DFT results

- CaAlF6 [Fm-3m]: PET-MAD-S 1.6 (machine-learned potential) bulk modulus 64 GPa
- Rb2TeO4 (rubidium tellurate) [I4/mmm]: GGA-PBEsol bulk modulus 59 GPa
- BaPdPbSi2 [I4mm]: HSE06 bulk modulus 69 GPa
- InAl4P3N2 [R3m]: PET-OMAD-S (machine-learned potential) bulk modulus 98 GPa
- Mg3HgO4 [P3m1]: SevenNet-l3i5+D3(BJ) (machine-learned potential) bulk modulus 105 GPa
- TaNbCr4 [F-43m]: MACE-MPA-0 (machine-learned potential) bulk modulus 210 GPa
- A15 Mo3Ge: r²SCAN bulk modulus 253 GPa
- Mg3Rh2Cu [P4/mmm]: PET-OMAD-S (machine-learned potential) bulk modulus 102 GPa
- ZrZn2Sb [I-4m2]: GGA-PBEsol bulk modulus 104 GPa
- Na2CaPbBr6 [R3]: PET-OMAD-S (machine-learned potential) bulk modulus 21 GPa
- LaHfPt2Ge2 [P-3m1]: HSE06 bulk modulus 130 GPa
- CaWO4 (calcium tungsten oxide) [P2/c]: PET-OMAD-S (machine-learned potential) bulk modulus 80 GPa; vs observed: CaWO4 (scheelite, I41/a): bulk modulus 74 GPa (powder, ADXRD in diamond-anvil cell)
- NbWHfC3 [P3m1]: HSE06 bulk modulus 220 GPa
- CdSnBi2 [I-42d]: PET-OMAD-S (machine-learned potential) bulk modulus 36 GPa
- Li2ZnSiS4 [Pmn21]: PET-OMat-S+D3(BJ) (machine-learned potential) bulk modulus 51 GPa
- TaNbFe [Imma]: r²SCAN bulk modulus 218 GPa